DFT results

Task: estimate the r2SCAN0 result for Cs24 Lu1 O24 Pr7 (space group Cm) (remark: 4f levels left out).
Answer: computed band gap Eg 4.16 eV

Q: What does r²SCAN give for Ca1 Ge2 Pt2 (space group P4/nmm)?
A: The computed band gap Eg is 0.00 eV.

Q: What does PBEsol give for B2 Mn5 Si1 (space group I4/mcm)?
A: The computed band gap Eg is 0.00 eV.
Experiment gives it a band gap of 0 eV (metallic, no gap).

Task: estimate the r2SCAN+rVV10 result for Sr3BiBr3 (space group I4132).
Answer: computed band gap Eg 1.64 eV

Q: What does HSE06 give for Al1 O8 Rb1 Ti3 (space group Cm)?
A: The computed band gap Eg is 4.26 eV.

Task: estimate the an optimally tuned hybrid with spin-orbit coupling result for SrCa4O5 (space group C2/m).
Answer: computed band gap Eg 6.19 eV

Q: What does r2SCANh give for Ca16 O48 Si1 Sn15 (space group P-1)?
A: The computed band gap Eg is 3.97 eV.

Task: estimate the HSE06 result for Br8 Ca3 In2 (space group C2/m).
Answer: computed band gap Eg 4.23 eV